First-principles data

Experiment gives Cu3Au (Pm-3m) a volume of 13.08 Å³/atom (diffraction). According to DFT-PBE, auricupride (Cu3Au) has an average volume per atom of 13.7 A^3/atom.